DFT results

Q: What does GW (G0W0@PBEsol) give for In2GaAlN4 (#156) (+2.4% uniaxial strain parallel to [0001])?
A: The theoretical band gap is 0.82 eV.

Q: What does r2SCAN give for Zr2GeSiTe8 (Pmmm)?
A: The theoretical band gap is 0.00 eV.

Task: estimate the SevenNet-l3i5 (machine-learned potential) result for In4AlNAs4 (Cm).
Answer: lowest optical phonon at the zone centre (negative if imaginary) 29.49 cm⁻¹

Task: estimate the PBE result for CoSb2 (#58).
Answer: density of states within about 0.2 eV of the Fermi level 0.307 states/eV per atom

Q: What does PBE give for HfZr2TiO8 (#111) (under biaxial strain of -0.75% in the (001) plane)?
A: The theoretical band gap is 3.37 eV.

Q: What does rSCAN give for ScGe2SbTe5 (#156) (-0.8% uniaxial strain parallel to [1-100])?
A: The theoretical band gap is 0.33 eV.

Q: What does PBE+U give for Ni2SbVO6 (R3)?
A: The energy of formation is -1.82 eV/atom.

Task: estimate the PBEsol result for Rh5B4 (#194) (-2% uniaxial strain parallel to [11-20]).
Answer: lattice constant a 3.304 Å, lattice constant c 20.38 Å, density 9.727 g/cm³, mean distance to the nearest neighbour 2.105 Å, shortest distance from Rh to its first shell of neighbours 2.054 Å and longest distance from Rh to its first shell of neighbours 2.296 Å
Measurements on unstrained Rh5B4 (hexagonal, P63/mmc) find a = 3.306, c = 20.394 Å and a density of 9.6 g/cm³ (theoretical density).

Task: estimate the r2SCAN result for IrCo3 (#221) (lattice parameters set to TaCo3 values).
Answer: density of states within about 0.2 eV of the Fermi level 0.895 states/eV per atom, spin polarisation near the Fermi level -45.40 % and largest spin moment on one atom 2.046 μB

Q: What does revPBE give for a sheet of PbI2?
A: The theoretical band gap is 2.67 eV.

Q: What does PBEsol give for Cd3ZnSe4 (#215)?
A: The volume is 26.5 Å³/atom.

Task: estimate the GFN1-xTB (tight binding) result for InGa5P6 (#8) (remark: without LO-TO splitting).
Answer: top optical phonon 354 cm-1

Task: estimate the SevenNet-l3i5+D3(BJ) (machine-learned potential) result for MgZnHf2O6 (#26) (remark: without LO-TO splitting).
Answer: top optical phonon 750 cm-1

Q: What does SevenNet-l3i5 (machine-learned potential) give for iridarsenite (IrAs2) (#14)?
A: The volume is 18.1 Å³/atom.
As measured, IrAs2 (P21/c) has a volume of 17.34 Å³/atom (diffraction).

Task: estimate the PBEsol result for zircon-type ScPO4 (I41/amd) (+1.5% uniaxial strain along [110], other dimensions held).
Answer: energy relative to the unstrained cell 1.130 meV/atom and uniaxial stress, positive in tension 2.884 GPa

Q: What does PBEsol give for RuCoNiSi6 (#156) (+1% uniaxial strain parallel to [1-100])?
A: The mean transverse strain is -0.349 %.

Task: estimate the PET-OMAD-S (machine-learned potential) result for ScTi3N4 (#221) (under biaxial strain of -2% in the (001) plane).
Answer: energy relative to the unstrained cell 16.48 meV/atom and mean in-plane stress, positive in tension -14.55 GPa

Task: estimate the PBEsol result for TiAl2 (I4/mmm).
Answer: resistivity times mean free path, ρλ (in the basal plane) 12.34 10⁻¹⁶ Ω m² and resistivity times mean free path, ρλ (along c) 13.71 10⁻¹⁶ Ω m²

Task: estimate the LDA result for NiBr2 (#136) (remark: doubtful: it includes the strain energy of another functional's geometry).
Answer: energy of formation -0.57 eV/atom
In experiments on NiBr2 (hexagonal), the formation enthalpy is -213.8 kJ/mol (298 K).

Q: What does rigid-ion Morse (force field) give for alpha-PbO2-type SnO2 (Pbcn) (+2% biaxial strain in the (010) plane)?
A: The volume is 12.1 Å³/atom.
In experiments on unstrained SnO2 (P42/mnm), the volume is 11.92 Å³/atom (diffraction).

Q: What does PBEsol give for Ni2Cu3Al2 (#160) (under biaxial strain of -3% in the (0001) plane)?
A: The lattice constant a is 2.549 Å, the lattice constant c is 42.62 Å, the density is 7.520 g/cm³, the mean distance to the nearest neighbour is 2.468 Å, the shortest distance from Al to its first shell of neighbours is 2.433 Å and the longest distance from Al to its first shell of neighbours is 2.570 Å.

Task: estimate the PBEsol+D3(BJ) result for NaC (#142).
Answer: volume 16.8 Å³/atom
In experiments on it, the volume is 18.29 Å³/atom (diffraction).

Task: estimate the LDA result for cohenite (Fe3C) (-2% uniaxial strain parallel to [001]).
Answer: density of states within about 0.4 eV of the Fermi level 0.800 states/eV per atom, spin polarisation near the Fermi level -26.11 % and largest spin moment on one atom 2.087 μB

Q: What does PBE give for ZrWN (#156)?
A: The elastic Debye temperature is 440.7 K.

Task: estimate the PBEsol result for GaPN2O (Cm) (-1.5% biaxial strain in the (001) plane).
Answer: volume 11.5 Å³/atom

Task: estimate the PBEsol result for cubic FeF3 (#221) (under biaxial strain of -0.8% in the (001) plane).
Answer: largest spin moment on one atom 3.885 μB, energy relative to the unstrained cell 1.871 meV/atom and mean in-plane stress, positive in tension -2.355 GPa
As measured, unstrained FeF3 (Fd-3m) has an ordered moment of 3.32 μB (for Fe, by neutron scattering).

Q: What does PBE give for HfTiO4 (#11) (at 1.5 GPa)?
A: The theoretical band gap is 2.85 eV.
In experiments on HfTiO4 (orthorhombic, Pbcn), the optical gap is 3.42 eV (film, as deposited, indirect allowed transition, XPS Hf:Ti 0.48:0.52, optical absorption).

Task: estimate the PET-OMat-S (machine-learned potential) result for TaVN2 (#156) (-3% uniaxial strain parallel to [0001]).
Answer: volume 11.3 Å³/atom

Task: estimate the PBEsol result for YSi2 (P6/mmm) (+2% biaxial strain in the (0001) plane).
Answer: density of states within about 0.2 eV of the Fermi level 0.596 states/eV per atom, energy relative to the unstrained cell 8.933 meV/atom and mean in-plane stress, positive in tension 3.786 GPa

Q: What does r²SCAN+rVV10 give for MgCd3S4 (#38)?
A: The theoretical smallest direct gap is 1.880 eV.

Task: estimate the PBE result for Ag2In (#25) (under biaxial strain of +2.4% in the (100) plane).
Answer: longest distance from In to its first shell of neighbours 3.617 Å and strain normal to the (100) plane -2.421 %

Q: What does LDA give for TiCoSi (#62) (-1.5% uniaxial strain parallel to [010]) (remark: doubtful: the average over energy may be far from the value at the Fermi level itself, and can even change the other way)?
A: The density of states within about 0.4 eV of the Fermi level is 0.749 states/eV per atom.